{"compound": "RbK4F5", "space_group": "C2/m", "method": "SevenNet-l3i5 (machine-learned potential)", "mean atomic volume [Å^3/atom]": 20.6}
{"compound": "cubic titanium osmium ruthenium silicide (Ti2OsRu3Si2)", "space_group": "Pn-3m", "method": "PET-OMAD-S (machine-learned potential)", "mean atomic volume [Å^3/atom]": 13.1}
{"compound": "trigonal strontium magnesium aluminum silicide (SrMgAlSi3)", "space_group": "P3m1", "method": "vdW-DF2", "mean atomic volume [Å^3/atom]": 21.8}
{"compound": "orthorhombic ordered Ga0.125Al0.875As", "space_group": "Pmm2", "method": "HSE", "mean atomic volume [Å^3/atom]": 22.9}
{"compound": "tetragonal lithium metathioborate", "space_group": "I-42d", "method": "HSE", "mean atomic volume [Å^3/atom]": 14.6}
{"compound": "Hf3TaS2Te6", "space_group": "P2/m", "method": "rVV10", "mean atomic volume [Å^3/atom]": 28.6}
{"compound": "orthorhombic TaSn2 intermetallic", "space_group": "Fddd", "method": "PET-MAD-S 1.6 (machine-learned potential)", "mean atomic volume [Å^3/atom]": 22.4, "lab value": "volume 22.04 Å³/atom (diffraction)"}
{"compound": "YAgSe2", "space_group": "P-3m1", "method": "MACE-MPA-0 (machine-learned potential)", "mean atomic volume [Å^3/atom]": 24.5}
{"compound": "Hg3ZnSe4", "space_group": "I-42m", "method": "SCAN+rVV10", "mean atomic volume [Å^3/atom]": 27.0}
{"compound": "Ba2BiAs5", "space_group": "Cm", "method": "GGA-PBEsol", "mean atomic volume [Å^3/atom]": 28.0}
{"compound": "SrAuGa2Sn", "space_group": "Imm2", "method": "GGA-PBEsol", "mean atomic volume [Å^3/atom]": 22.8}
{"compound": "monoclinic tin mercury selenide (Sn5HgSe6)", "space_group": "C2/m", "method": "GGA-PBEsol", "mean atomic volume [Å^3/atom]": 25.7}
{"compound": "Pt4AgZn5", "space_group": "P4/mmm", "method": "r²SCAN", "mean atomic volume [Å^3/atom]": 14.5}
{"compound": "monoclinic thallium bismuth selenide (Tl5BiSe4)", "space_group": "C2/m", "method": "GGA-PBEsol", "mean atomic volume [Å^3/atom]": 30.1}
{"compound": "trigonal sodium strontium oxide (Na2SrO2)", "space_group": "P-3m1", "method": "HSE", "mean atomic volume [Å^3/atom]": 15.1}
{"compound": "arsenopyrite-type rhodium diphosphide", "space_group": "P2_1/c", "method": "r²SCAN", "mean atomic volume [Å^3/atom]": 15.1}
{"compound": "tetragonal scandium titanium tin oxide (Sc2Ti2Sn2O)", "space_group": "I4/mmm", "method": "GGA-PBEsol", "mean atomic volume [Å^3/atom]": 17.9}
{"compound": "Ag2BiSbSe4", "space_group": "Imma", "method": "PET-MAD-S 1.6 (machine-learned potential)", "mean atomic volume [Å^3/atom]": 24.4}
{"compound": "Cr3Mn4", "space_group": "I4/mmm", "method": "SevenNet-l3i5 (machine-learned potential)", "mean atomic volume [Å^3/atom]": 11.1}
{"compound": "La2PdGa10", "space_group": "I4/mmm", "method": "PET-OMat-S (machine-learned potential)", "mean atomic volume [Å^3/atom]": 20.2}
{"compound": "orthorhombic lanthanum platinum germanide (La3Pt2Ge2)", "space_group": "Immm", "method": "HSE", "mean atomic volume [Å^3/atom]": 25.4}
{"compound": "Hf3Ni2Si2Ge2", "space_group": "Cm", "method": "r²SCAN", "mean atomic volume [Å^3/atom]": 15.4}
{"compound": "rock-salt CaO", "space_group": "Fm-3m", "method": "r²SCAN", "mean atomic volume [Å^3/atom]": 13.8, "lab value": "volume 13.97 Å³/atom (293 K, diffraction)"}
{"compound": "chalcopyrite AgTlS2", "method": "BEEF-vdW", "mean atomic volume [Å^3/atom]": 27.3}